According to HSE06, Fr2CuAgTiS4 (C222, #21) (ε_[010] = +2%, uniaxial) has a theoretical band-gap energy of 2.47 eV.
At the WC level, Ga4PAs3 (I-42m, #121) (in the Al4PAs3 lattice) shows a theoretical band-gap energy of 0.67 eV. Experimentally, Ga4PAs3 (alloy, F-43m) has a band gap of 1.72 eV (film, photoluminescence).
At the GW (G₀W₀@PBEsol) level, MgCd4S5 (I-4, #82) shows a theoretical band-gap energy of 2.35 eV.
At the HSE06 level, K2MgCdAs2 (P-4m2, #115) shows a theoretical band-gap energy of 1.28 eV.
At the DSH level, KAuH2 (R-3m, #166) shows a theoretical band-gap energy of 5.51 eV.
According to LAK, Ba2CrNbSO5 (I4mm, #107) (remark: not the ground state) has a theoretical band-gap energy of 1.68 eV.
At the GW (G₀W₀@PBEsol) level, fluorite-type CoSi2 (Fm-3m) shows a theoretical band-gap energy of 0.00 eV.
According to r²SCAN, La2Ni2GeSi (P-6m2, #187) has a theoretical band-gap energy of 0.00 eV.
According to r2SCAN+D3(BJ)-ATM+SOC, Au2ZnGa2 (P-3m1) has a theoretical band-gap energy of 0.00 eV.
At the HSE06 level, Sn2Zn4SeTe5 (P3m1, #156) shows a theoretical band-gap energy of 0.00 eV.
At the HSE06 level, Ba2ZnAl (R3m) shows a theoretical band-gap energy of 0.00 eV.
According to vdW-DF3-opt1, MgAu3B (Pm-3m) has a theoretical band-gap energy of 0.00 eV.